Within HSE06@PBE, a nanosheet of gallium selenide (+1% uniaxial strain along the shortest lattice vector, other dimensions fixed) is found to have an E$_{vac}$ − E$_{VBM}$ of 6.26 eV.
Within PBE+D3(BJ), InGaAlP$_3$ [P3m1, trigonal] is found to have a calculated band gap of 1.21 eV.
MgSe2O5 [C2/c] (-2.4% uniaxial strain along [001]) was studied in DFT-PBEsol, where its longest Mg–neighbour distance in the first coordination sphere equals 2.130 Å and its average transverse strain equals 0.493 %.
Experiment gives NaIO2F2 (Cmcm) a volume of 15.43 Å³/atom (293 K, diffraction). NaIO$_2$F$_2$ [Cmcm, orthorhombic] was studied in DFT-PBEsol, where its average volume per atom equals 15.7 Å³ per atom.
Within MACE-MPA-0 (machine-learned potential), MgIn3 [Pm-3m] is found to have a K$_0$ of 37 GPa.
In$_2$PAs [Pmn2$_1$, orthorhombic] (-0.5% [100] uniaxial strain) was studied in DFT-PBE, where its longest In–neighbour distance in the first coordination sphere equals 2.668 Å and its average transverse strain equals 0.133 %.
MgIn$_2$HfO$_6$ [P$\bar{3}$m1, trigonal] was studied in DFT (LDA) (remark: doubtful), where its m$_h$* (harmonic average over directions) equals 1.440 m_0.
CuPt-ordered GaAlAs$_2$ [R3m, rhombohedral] (-0.75% [0001] uniaxial strain) was studied in DFT-PBE, where its average volume per atom equals 23.7 Å³ per atom.
Within r2SCAN+rVV10, GaB3N3P [P3m1] (on the lattice of AlB3N3P) is found to have an electron effective mass of 0.42 m_0.
When MgTe (phase not stated) at ambient pressure is measured, the band gap is 3.49 eV. magnesium telluride [P6$_3$mc, hexagonal] (under 4.5 GPa pressure) was studied in HSE06@PBE, where its calculated band gap equals 3.59 eV.
A nanosheet of molybdenum disulfide was studied in WC, where its m$_h$* (harmonic average over directions) equals 0.566 m_0.
CSi$_3$ [R3m, rhombohedral] (under biaxial strain of +1.2% in the (0001) plane) was studied in DFT-PBE, where its average volume per atom equals 15.1 Å³ per atom.